Computed values

We ran DFT (r2SCAN) on SrRhCd (space group P2_1/c, no. 14) and found that its volume is 24.3 Å³/atom.
We ran DFT (r2SCAN) on UCuP2 (space group I4/mmm, no. 139) and found that its net magnetic moment is 0.57 μB/atom. Measurements on it find a saturation moment per atom of 0.245 μB (single crystal, magnetisation).
When Mg3GaN (space group Pm-3m, no. 221) is calculated with DFT (r2SCAN), the shear modulus is 59 GPa and the Young's modulus is 142 GPa.
When Be2Ge2AsP3 (space group C2, no. 5) is calculated with AFQMC on the volume (with the RPA's size correction), the bulk modulus by AFQMC is 93.9 GPa, the volume by AFQMC is 17.86 Å³ per atom and the correction by AFQMC to the volume is -0.9 %.
We ran DFT (r2SCAN) on V2Cr2C3 (space group Cmcm) and found that its largest atomic moment is 1.47 μB.
We ran DFT (r2SCAN) on K2NiH5 (space group P4/mmm) and found that its shear modulus is 10 GPa and its Young's modulus is 25 GPa.
When BaSr4O5 (space group C2/m, no. 12) is calculated with r2SCAN+U, the volume is 18.0 Å³/atom.
We ran r2SCAN+rVV10 on a TiAsTe(011) slab (space group Immm, no. 71) and found that its work function is 4.99 eV.
When a Zn4MnSe4S(100) slab (space group Imm2, no. 44) is calculated with DFT (r2SCAN), the surface energy is 0.47 J/m2.
When the (01-1) surface of Ca4ZrN4 (space group P-1) is calculated with r2SCAN+rVV10, the surface energy is 1.19 J/m2.
We ran DFT (r2SCAN) on LaRh3Si2 (space group Imma, no. 74) and found that its volume is 16.4 Å³/atom.
When Tb2W2C3 (space group C2/m, no. 12) is calculated with DFT (r2SCAN), the volume is 14.9 Å³/atom.
We ran DFT (r2SCAN) on MgMnTe4 (space group P2_1/c, no. 14) and found that its density is 5.65 g/cm³, its energy above competing phases is 3 meV/atom and its cohesive energy is 2.89 eV/atom.
When a Sm2PtGe2(20-1) slab (space group C2/m, no. 12) is calculated with DFT (r2SCAN), the surface energy is 0.85 J/m2.
We ran DFT (r2SCAN) on CaRuO4 (space group Pbcn) and found that its bulk modulus is 86 GPa.
We ran DFT (r2SCAN) on Be2SeS (space group P-4m2) and found that its shear modulus is 63 GPa and its Young's modulus is 153 GPa.
We ran DFT (r2SCAN) on ScMg2Zn (space group I4/mmm, no. 139) and found that its net magnetic moment is 0.00 μB/atom.
When an elpasolite Rb2NaScF6(111) slab is calculated with DFT (r2SCAN), the surface energy is 0.50 J/m2.
When a ZrMoO5(100) slab (space group C2/c, no. 15) is calculated with DFT (r2SCAN), the surface energy is 0.49 J/m2.
When a boron carbide(11-1) slab (space group Cm, no. 8) is calculated with r2SCAN+rVV10 (remark: may be polar), the surface energy is 3.76 J/m2.
When cubic potassium zinc fluoride is calculated with DFT (r2SCAN), the volume is 13.2 Å³/atom. In the lab, it shows a volume of 13.29 Å³/atom (diffraction).
When γ′-trinickel aluminide is calculated with DFT (r2SCAN), the formation energy is -0.42 eV/atom. Measurements on it find a formation enthalpy of -150.8 kJ/mol (298 K).
When fluoro-tremolite Ca2Mg5Si8O22F2 is calculated with DFT (r2SCAN), the volume is 11.6 Å³/atom. Experiment gives it a volume of 11.51 Å³/atom (diffraction).
When Th (space group Fm-3m) (no spin) is calculated with DFT (r2SCAN), the volume is 32.0 Å³/atom. When Th (Fm-3m) is measured, the volume is 32.86 Å³/atom (diffraction).